In experiments on LiAlSe2 (Pna21), the band gap is 3.6 eV (powder, optical band gap). Calculations on LiAlSe2 in I-42d with DFT-HSE06 yield a theoretical Eg of 3.97 eV.
Calculations on Ta₃Ru₄Cu in Pmmm with revTPSS yield a theoretical Eg of 0.00 eV.
Calculations on Sm(OH)₂Br in P2₁/m with HSE06+D3 (remark: 4f levels left out) yield a theoretical Eg of 5.37 eV.
With HSE06+D3, we obtain for KLiTe in P4/nmm a theoretical Eg of 3.67 eV.
Calculations on CaBiTaO₅ in Pbca with r2SCANh yield a theoretical Eg of 4.28 eV.
Calculations on AgCd₂AlTe₄ in I4̄2m with TASK yield a theoretical Eg of 2.23 eV.
Calculations on Hf₃OsCu₂ in P3̄m1 with DFT-r2SCAN yield a theoretical Eg of 0.00 eV.
In the lab, CdSiAs2 (I-42d) shows a band gap of 1.6 eV. Calculations on chalcopyrite CdSiAs₂ with an optimally tuned hybrid with spin-orbit coupling yield a theoretical Eg of 1.41 eV.